r2SCAN+rVV10 predicts that CoTaTi2 (Fm-3m) has a computed band gap of 0.00 eV. HSE06+D3 gives AsMg2P3Sn2 (C2) a computed band gap of 2.11 eV. DD-r2SCANH with spin-orbit coupling predicts that α-O5TiY2 has a computed band gap of 6.23 eV. r2SCAN+rVV10 predicts that AlMoSi (I4mm) has a computed band gap of 0.00 eV. HSE06 hybrid DFT predicts that GaNaTe4Zn2 (I-42m) has a computed band gap of 1.98 eV. r2SCAN+rVV10 predicts that OsSc2Zn (Fm-3m) has a computed band gap of 0.00 eV. r2SCANh gives chalcopyrite As2MgSi a computed band gap of 1.95 eV. In the lab, it shows a band gap of 1.83 eV. HSE06 hybrid DFT gives half-Heusler RuSbTa a computed band gap of 1.29 eV. HSE06 hybrid DFT predicts that Ba5Cr5O14 (P-3m1) has a computed band gap of 0.30 eV. HSE06 hybrid DFT gives kyawthuite (BiO4Sb) (C2/c) a computed band gap of 4.29 eV. r2SCAN meta-GGA predicts that GeSb4SnZn2 (I-4) has a computed band gap of 0.14 eV. r2SCAN meta-GGA gives V2As24O41 (P222) a computed band gap of 2.50 eV. r2SCAN+rVV10 predicts that Cd2STe (R3m) has a computed band gap of 0.42 eV. HSE06 hybrid DFT predicts that tetradymite-type Bi2SeTe2 has a computed band gap of 0.76 eV. In experiments on it, the band gap is 0.3 eV. r2SCAN meta-GGA gives AlRu2Sc (Fm-3m) a computed band gap of 0.00 eV. r2SCAN+rVV10 predicts that orthorhombic PdSe2 (Pbca) has a computed band gap of 0.00 eV. When PdSe2 (Pbca) is measured, the band gap is 0.4 eV (thermal gap). HSE06 hybrid DFT predicts that AsBaFZn (P4/nmm) has a computed band gap of 1.02 eV. r2SCAN meta-GGA predicts that GeO3Pb (R-3) has a computed band gap of 3.55 eV. Experiment gives GeO3Pb (phase not stated) an optical gap of 3.94 eV (powder, nanostructure, flower-like microstructures of nanorods 100-300 nm wide, optical absorption edge). HSE06 hybrid DFT predicts that Ga2GeN4Zn (I-42m) has a computed band gap of 3.04 eV. When Ga2GeN4Zn (alloy, P63mc) is measured, the band gap is 3.02 eV. evGW0 gives low-pressure BMg3N3 a computed band gap of 3.51 eV. r2SCAN meta-GGA predicts that La5OSi3 (I4/mcm) has a computed band gap of 0.00 eV. HSE06 hybrid DFT predicts that CuIn3Se5 (C2221) has a computed band gap of 0.84 eV. As measured, CuIn3Se5 (phase not stated) has a band gap of 1.23 eV. HSE06+D3 gives OSSb2Se (C2/m) a computed band gap of 1.38 eV. HSE06 hybrid DFT gives BaN8Si6 (Imm2) a computed band gap of 4.52 eV. r2SCAN+rVV10 gives GeInTe (R-3m) a computed band gap of 0.00 eV. r2SCAN meta-GGA gives Ba5O14V5 (P-3m1) a computed band gap of 0.39 eV. HSE06 hybrid DFT gives MgCd2ZnSe4 (I-4) a computed band gap of 2.23 eV. HSE06+D3 predicts that P4S3 (Pnma) has a computed band gap of 2.81 eV. QSGW gives LaO9Sb3 (Cmcm) a computed band gap of 5.76 eV. HSE06 hybrid DFT predicts that Ge5Te6 (R-3) has a computed band gap of 0.51 eV. HSE06 hybrid DFT gives Ba4Ta2O9 (P-3c1) a computed band gap of 5.22 eV. r2SCAN+rVV10 predicts that CrS3Si (R-3) has a computed band gap of 1.75 eV.